DFT results

compound & symmetry & system & measured & theory & remark & result \\
\hline
BiGe2SbTe5 & P3m1 & - & - & LDA & - & mean atomic volume 29.2 Å3/atom \\
Sr$_2$AlBiO$_6$ & #225 & - & - & LAK & - & mean atomic volume 12.8 Å3/atom \\
CaMgAsCl & #25 & - & - & PBE & doubtful & G$_H$ 25.51 GPa; VRH-averaged elastic modulus E 62.63 GPa; Poisson's ratio (Voigt–Reuss–Hill average) 0.227; longitudinal wave speed c$_L$ in a polycrystal 4.971 km/s; aggregate shear-wave velocity V$_S$ 2.953 km/s; θ$_D$^el 333.9 K \\
Fe$_3$Ni$_3$C$_2$ & #5 & under uniaxial strain of -1.5% in the [001] direction & - & PBEsol & - & electronic density of states near the Fermi level (within about 0.2 eV) 0.781 states/eV per atom; spin polarisation of the electronic states near the Fermi level -32.29 %; largest local spin magnetic moment μ$_{spin}$ 1.860 μ_B; ΔE vs. the undeformed cell 1.565 meV atom⁻¹; σ$_{uniaxial}$ (tensile > 0) -3.272 GPa \\
rutile HfO$_2$ & - & biaxially strained by +2% in the (001) plane, cell otherwise fixed & unstrained HfO2 (amorphous): band gap = 5.7 eV (electron energy loss spectroscopy) & LDA & - & theoretical band-gap energy 3.59 eV \\
Pb$_3$GeO$_4$ & #8 & - & - & r²SCAN+rVV10 & - & theoretical direct band gap 1.895 eV \\
GeSSe & #156 & - & - & PBE+D3(BJ) & - & mean atomic volume 20.8 Å3/atom \\
1T-TiSe2 & P-3m1 & - & - & r2SCAN & - & electronic density of states near the Fermi level (within about 0.2 eV) 0.229 states/eV per atom; mean Fermi velocity ⟨v$_F$⟩ 3.237 10⁵ m/s \\
NaZrAl$_4$ & #6 & - & - & PET-MAD-S 1.6 (machine-learned potential) & - & lowest zone-centre optic mode frequency (negative when imaginary) 69.51 cm-1 \\
GaInAlN$_3$ & #156 & - & - & AM05 & - & mean atomic volume 10.1 Å3/atom \\
Cu$_2$ZnGeTe$_4$ & #82 & biaxially strained by +1.6% in the (001) plane, cell otherwise fixed & - & LDA & - & ΔE vs. the undeformed cell 5.298 meV atom⁻¹; direction-averaged in-plane stress σ$_{ip}$ (positive for tension) 1.951 GPa \\
AlB2-type MgB$_2$ & - & - & - & r2SCAN & without LO-TO splitting & top zone-centre optical mode 710 cm-1 \\
VMoN2 & P4/mmm & - & - & PBEsol & - & density 7.845 g/cm³; average nearest-neighbour interatomic distance 2.099 Å; a 2.968 Å; lattice parameter c 4.202 Å; mean distance d$_{avg}$ of the 6 nearest atoms from the V site 2.100 Å \\
NbMo$_2$ & #164 & [1-100], [0001] shear strain component = +1.5% & - & PBE & - & lowest zone-centre optic mode frequency (negative when imaginary) 197.0 cm-1 \\
C$_2$SiN$_4$ & #6 & - & - & SevenNet-l3i5+D3(BJ) (machine-learned potential) & - & enthalpy of formation 0.14 eV per atom \\
CsKTeCl$_6$ & #216 & - & - & HSE06@PBE & - & theoretical band-gap energy 3.47 eV \\
ZrNbF$_6$ & #225 & - & - & PET-OMat-S (machine-learned potential) & without LO-TO splitting & top zone-centre optical mode 555 cm-1 \\
TiRu & #166 & - & TiRu (Pm-3m): formation enthalpy = -154 kJ/mol (by calorimetry) & PW91 & - & enthalpy of formation -0.35 eV per atom \\
HfSiO4 & Ima2 & - & HfSiO4 (I41/amd): volume = 10.73 Å³/atom (diffraction) & PBE & - & mean atomic volume 25.6 Å3/atom \\
Na$_6$GeS & #187 & at 2 gigapascals & - & PBEsol & - & electronic density of states near the Fermi level (within about 0.2 eV) 0.263 states/eV per atom \\
Pt$_2$Co$_2$GeSi$_3$ & #6 & - & - & WC & - & mean atomic volume 13.6 Å3/atom \\
YTiGe & #129 & (001) plane strained biaxially by -1.2% & unstrained YTiGe (P4/nmm): volume = 20.85 Å³/atom (diffraction) & PBEsol & - & mean atomic volume 20.0 Å3/atom \\
SnGeGaSb$_3$Te$_8$ & #6 & +2.4% [010] uniaxial strain, lateral dimensions fixed & - & LDA & - & electronic density of states near the Fermi level (within about 0.4 eV) 0.410 states/eV per atom; σ$_{uniaxial}$ (tensile > 0) 1.765 GPa \\
VS$_2$ & - & nanosheet, in-plane strain: -1.2%, biaxial & - & HSE06 & doubtful & largest local spin magnetic moment μ$_{spin}$ 0.935 μ_B \\